First-principles data

1. tetragonal Ga₂CuPt₄Y (space group P4/mmm): HISS+SOC calculated band-gap energy 0.0 eV
2. rhombohedral Sb₂Se₂Te (space group R3̄m), under uniaxial strain of -1% in the [0001] direction: LDA average volume per atom 27 Å³ per atom [experimental value: unstrained Sb2Se2Te (R3m): volume 28.79 Å³/atom (diffraction)]
3. monoclinic BiCuBaSe₃ (space group P2₁/m): LDA calculated minimum direct band gap 0.640 eV
4. monoclinic NbLuSe₄ (space group P2/c): PBEsol highest zone-center phonon frequency of the computed cell 279.4 1/cm
5. trigonal Be₄Mg₂S₃Se₃ (space group P3m1): PET-MAD-S 1.6 (machine-learned potential) average volume per atom 19 Å³ per atom
6. hexagonal Hf₂N₂Se (space group P6₃/mmc): PBEsol average volume per atom 15 Å³ per atom
7. cubic Cu₄AgTi (space group F4̄3m): TM average DOS within approximately ±0.2 eV of the Fermi level 0.683 states/eV per atom
8. cubic Os₃Nb (space group Pm3̄m): PBEsol lowest optical phonon frequency at Γ (imaginary shown as negative) 126.1 1/cm
9. L12 Tl₃Y: PBEsol elastic constant C44 25.06 GPa, Poisson's ratio (Voigt–Reuss–Hill average) 0.337, longitudinal sound velocity vl (polycrystalline) 2.734 km/s, polycrystalline transverse sound velocity 1.354 km/s, ΘD (elastic) 153.7 K
10. cubic Cu₂LiSi (space group Fm3̄m), external pressure of 5 GPa: PET-OMAD-S (machine-learned potential) compression modulus 130 GPa
11. eta-Sn₄Au (space group Ccce), -1.6% equibiaxial strain in (010): AM05 average DOS within approximately ±0.2 eV of the Fermi level 0.429 states/eV per atom, average in-plane stress (tensile positive) -1.181 GPa
12. cubic RuMoV₂ (space group Fm3̄m): PBEsol average volume per atom 14 Å³ per atom
13. monoclinic GaK₂BC₂ (space group C2/m): LDA average DOS within approximately ±0.4 eV of the Fermi level 0.179 states/eV per atom
14. orthorhombic Mo₂NbHfC₄ (space group Pmm2): r2SCAN+SOC average volume per atom 11 Å³ per atom
15. hexagonal Al₃Co (space group P6₃/mmc): PBEsol formation energy from the elements -0.4 eV/atom [experimental value: Al3Co (phase not stated): formation enthalpy -36.4 kcal/mol (298 K)]
16. orthorhombic Ga₂InAlAs₃Sb (space group Amm2): HISS+SOC calculated band-gap energy 0.6 eV
17. trigonal Al₃Ga₃Te₂SeS₃ (space group P31m): mTASK average electron effective mass 0.58 m₀
18. Li2Ag2TiS4 (space group C222): PBEsol average volume per atom 23 Å³ per atom
19. rhombohedral CaB₂HfO₆ (space group R3̄c): PBEsol static dielectric constant κ 11
20. orthorhombic Al₃Ni₅ (space group Cmmm), -1% equibiaxial strain in (100): EAM (force field) average volume per atom 11 Å³ per atom
21. LaAlTa2O8 (space group Cmmm): r2SCAN orientationally averaged effective hole mass (harmonic average) 2.780 m₀
22. rhombohedral ZrSnF₆ (space group R3̄): r2SCAN+D3(BJ) calculated minimum direct band gap 4.592 eV
23. monoclinic WV₂O₈ (space group Cm): HSE06 calculated minimum direct band gap 3.000 eV
24. tetragonal CoAg₂Br₄ (space group I4̄2m): PBEsol+DMFT max. long-lived d moment (PM state) 2.898 μB, maximum equal-time d-shell moment 2.917 μB
25. trigonal CaSrNI (space group P3̄m1): r2SCAN lowest optical phonon frequency at Γ (imaginary shown as negative) 49.30 1/cm, average electronic part of the relative permittivity 5.105, long-wavelength refractive index n∞ averaged over polarisation directions 2.260, birefringence (ne − no) 0.009
26. hexagonal ordered GaTe₀.₅Se₀.₅ (space group P6̄m2), under uniaxial strain of -1.2% in the [112̄0] direction: r2SCAN+D3(BJ) E_strained − E_unstrained 1.049 meV per atom, stress along the uniaxial loading direction (positive for tension) -1.035 GPa
27. In4Ga2P5As (space group P3m1): PBEsol+D3 average volume per atom 24 Å³ per atom
28. orthorhombic GaRuMg (space group Pmmm): MACE-MPA-0 (machine-learned potential) arithmetic mean of the Voigt and Reuss shear moduli 46.30 GPa, VRH Young's modulus 120.0 GPa, Poisson's ratio (Voigt–Reuss–Hill average) 0.296, longitudinal sound velocity vl (polycrystalline) 5.260 km/s, polycrystalline transverse sound velocity 2.830 km/s, ΘD (elastic) 354.5 K
29. orthorhombic In₃Pd₃Pt₃Sc₂Zr (space group Imm2): MACE-MPA-0 (machine-learned potential) average volume per atom 18 Å³ per atom
30. hexagonal SnNbS₂Se₂ (space group P6̄m2), external pressure of 1 GPa: r2SCAN+D3(BJ) a 3.511 Å, c-axis lattice parameter 12.12 Å, ρ 5.566 g/cm^3, average nearest-neighbour interatomic distance 2.600 Å, minimum first-shell distance around Se 2.683 Å, longest Se–neighbour distance in the first coordination sphere 2.683 Å
31. YRu2B2 (space group I4/mmm): PBEsol+SOC average DOS within approximately ±0.2 eV of the Fermi level 0.558 states/eV per atom
32. Y2Sc6O (space group Fm-3m): PBEsol Poisson's ratio (Voigt–Reuss–Hill average) 0.403